First-principles data

| Crystal | Symmetry | Case | Method | Result | experiment |
|---|---|---|---|---|---|
| Ta6NbIr | Cmmm | - | r²SCAN | permittivity at 633 nm (ε1) -6.1; permittivity at 633 nm (ε2) 24 | - |
| AlGa₃Cu₁₂ | P4/mmm | - | r²SCAN | plasma frequency 8.19 eV; rms Fermi velocity 10.6 ×10⁵ m/s; resistivity times mean free path 8.07 ×10⁻¹⁶ Ω m²; lowest plasma frequency 8.18 eV; highest plasma frequency 8.19 eV; resistivity times mean free path along best axis 8.04 ×10⁻¹⁶ Ω m² | - |
| Rb8Bi2Se | Immm | - | r2SCAN+rVV10 | electron effective mass 0.16 m_e | - |
| manganese pyrophosphate | P2₁/c | - | r2SCAN+U | bulk modulus 116 GPa | - |
| Fe₂HPO₃F₂ | Pnma | - | r2SCAN+U | field gradient Vzz (P) -2.88 ×10²¹ V/m²; field gradient's asymmetry (P) 0.12; field gradient Vzz (F) -6.34 ×10²¹ V/m²; field gradient's asymmetry (F) 0.46 | - |
| CaAl2Si2-type Mg₂BaAs₂ | - | - | r2SCAN+rVV10 | electron effective mass 0.40 m_e | - |
| SnAu₂Ge | R3̄m | Mössbauer hyperfine parameters of 119Sn | r²SCAN | isomer shift against CaSnO3 or SnO2 (Sn) 2.48 mm/s; quadrupole splitting (Sn) 0.06 mm/s; field gradient Vzz (Sn) -0.70 ×10²¹ V/m²; field gradient's asymmetry (Sn) 0.04 | - |
| MgF2·2H2O | C2/m | - | r2SCAN+rVV10 | distance to the next valence band 0.24 eV | - |
| Ba₆Ge₂F | P2₁/c | - | r²SCAN | formation energy -1.04 eV/atom | - |
| La₆Si₂AsI₃ | C2/m | - | r2SCAN+rVV10 | electrons per atom (filled shells, La 5d) 2.2; band centre from the Fermi level (filled shells, La 5d) -2.36 eV; electrons per atom (filled shells, La 4f) 0.1; band centre from the Fermi level (filled shells, La 4f) -1.97 eV; electrons per atom (filled shells, Si 3p) 2.9; band centre from the Fermi level (filled shells, Si 3p) -1.59 eV | - |
| Cu3CrO6 | R3 | - | r2SCAN+U | calculated band gap 0.19 eV | - |
| LaGaOS2 | Pbcm | - | HSE | calculated least direct gap 3.08 eV; calculated band gap with spin-orbit coupling 3.04 eV | band gap 3.0 eV (diffuse reflectance) |
| Sr4Mg3Ga | P4/mmm | - | r²SCAN | electrons per atom (filled shells, Ga 4s) 1.7; band centre from the Fermi level (filled shells, Ga 4s) -5.62 eV; electrons per atom (filled shells, Ga 4p) 2.9; band centre from the Fermi level (filled shells, Ga 4p) -1.03 eV | - |
| PdNi₂Cs₂S₄ | Fmmm | - | r2SCAN+rVV10 | calculated band gap 1.24 eV | - |
| SnTi₂Y | Cmcm | - | r²SCAN | log moment slope with log volume 1.74; hydrostatic bulk modulus 86.6 GPa | - |
| Cu₂PdMg₃ | P4/mmm | - | r²SCAN | states at the Fermi level 0.32 per eV per atom | - |
| PtV₃N | Pmmm | - | r²SCAN | resistivity times mean free path along worst axis 24.3 ×10⁻¹⁶ Ω m² | - |
| PtRh₂NiFe | P2₁/m | - | r²SCAN | calculated band gap 0.00 eV | - |
| C₇H₆N₂S₃ | P2₁/c | - | r2SCAN+rVV10 | distance to the next valence band 0.05 eV | - |
| Mo₂DyCsO₈ | P2/c | - | r²SCAN | electron density of states mass 3.6 m_e; effective density of conduction states at 300 K 1.7e+20 per cm³; distance to the next conduction band 0.06 eV; hole mass 3.9 m_e; hole density of states mass 5.7 m_e; effective density of valence states at 300 K 3.4e+20 per cm³ | - |
| KInGeO4 | P21/m | - | r²SCAN | nearest neighbours (Ge–O) 1.74 Å; nearest neighbours (In–O) 2.16 Å; nearest neighbours (K–O) 2.54 Å | - |
| ZnPtEr | Pnma | - | r²SCAN | formation energy -1.09 eV/atom | - |
| YAgTl₂Br₆ | P2₁/c | - | r2SCAN+rVV10 | volume 31.4 Å³/atom | - |
| ZrTi2Ni2 | P4/mbm | - | r²SCAN | unscreened plasma energy of free electrons 2.83 eV; least unscreened plasma energy over polarisations 2.18 eV; lowest plasmon 15.51 eV; plasmonic quality −ε1/ε2 at 633 nm 0.18; sunlight absorbed by an opaque piece 37 %; daylight through a 10 nm film 21 % | - |
| C₁₈H₂₆F₁₂HgN₂P₂S₂ | P1̄ | - | r2SCAN+rVV10 | electrons per atom (filled shells, C 2p) 2.9; band centre from the valence band top (filled shells, C 2p) -5.16 eV; electrons per atom (filled shells, P 3p) 0.8; band centre from the valence band top (filled shells, P 3p) -8.19 eV; electrons per atom (filled shells, S 3p) 4.4; band centre from the valence band top (filled shells, S 3p) -2.14 eV | - |
| Zr₃GeB | Cmcm | - | r²SCAN | electrons per atom (filled shells, B 2p) 2.5; band centre from the Fermi level (filled shells, B 2p) -1.86 eV | - |
| Sn₂CuCa | P2₁/m | - | r²SCAN | formation energy -0.40 eV/atom | - |
| C₁₄H₁₈Br₂I₂N₂ | P1̄ | - | r2SCAN+rVV10 | formation energy -0.10 eV/atom | - |
| SnPtCa | P6̄2m | - | r²SCAN | states at the Fermi level 0.40 per eV per atom | - |
| MgLi₂Br₄ | Cmmm | - | r²SCAN | field gradient Vzz (Li) 0.00 ×10²¹ V/m²; field gradient Vzz (Mg) 0.126 ×10²¹ V/m²; field gradient's asymmetry (Mg) 0.16; quadrupole coupling size (Mg) 0.607 MHz; highest NQR line (Mg) 0.181 MHz | - |
| BaAgKCl₄ | P2₁/m | - | r2SCAN+rVV10 shifted to the HSE06 gap | refractive index at 589 nm (along b) 1.73; refractive index at 589 nm (at 43° from c) 1.76; refractive index at 589 nm (at 24° from a) 1.78 | - |
| C₁₀H₆N₄O₅Zn | P1̄ | - | r2SCAN+rVV10 shifted to the HSE06 gap | refractive index at long wavelengths 1.97; electronic permittivity 3.88; refractive index at 589 nm 2.10; birefringence at long wavelengths 0.587; birefringence at 589 nm 0.717; onset of direct absorption at 1 per μm 2.66 eV | - |